Formula  Space group  Case  Theory  Remark  Result  measured
rhombohedral Fe3NiSi4  No. 146  -  r2SCAN  -  D_calc 6.50 g/cm^3; decomposition energy (negative if stable) -10 meV per atom; cohesive energy 5.01 eV per atom; electronic DOS g(EF) 0.19 per eV per atom  -
Bi2Ga4O9  Pbam  -  HSE06  -  computed bandgap energy 4.2 eV  band gap = 2.75 eV (powder)
monoclinic Ti9N7  No. 12  -  r2SCAN  -  D_calc 5.17 g/cm^3; decomposition energy (negative if stable) 24 meV per atom; cohesive energy 6.50 eV per atom; electronic DOS g(EF) 0.48 per eV per atom  -
tetragonal La3SnO2  No. 139  -  r2SCAN+rVV10  -  elongation of the Wulff polyhedron 1; Wulff shape flatness 1; percentage of total facet area from the dominant form in the equilibrium morphology 44 %; mean surface energy of the equilibrium morphology 1.01 J/m^2; 5 nm particle formation energy -2.265 eV per atom; sphericity of the Wulff shape 0.97  -
Pb11GdSbTe17  P1  (12-1) surface  r2SCAN+rVV10  may be polar  surface energy γ 0.4 J/m^2  -
tetragonal Ra2CeO4  No. 139  -  r2SCAN  -  B0 92 GPa  -
triclinic HgZnGa3As3Se2  No. 1  -  r2SCAN+rVV10  -  D_calc 6.04 g/cm^3; decomposition energy (negative if stable) 31 meV per atom; cohesive energy 3.07 eV per atom  -
YNiSi  P63/mmc  -  r2SCAN  -  E_form -0.8 eV per atom  -
hexagonal BaBeSi  No. 194  -  r2SCAN+rVV10  -  E_form -0.2 eV per atom  -
monoclinic LiMgMnIn12Ga2As16 (101) surface  No. 5  -  r2SCAN+rVV10  -  surface energy γ 0.7 J/m^2  -
tetragonal Ca3Ag8PdV16O48 (111) surface  No. 75  -  r2SCAN  may be polar  surface energy γ 0.7 J/m^2  -
Ca16Ti15TeO48  P1  -  r2SCANh  -  computed bandgap energy 1.8 eV  -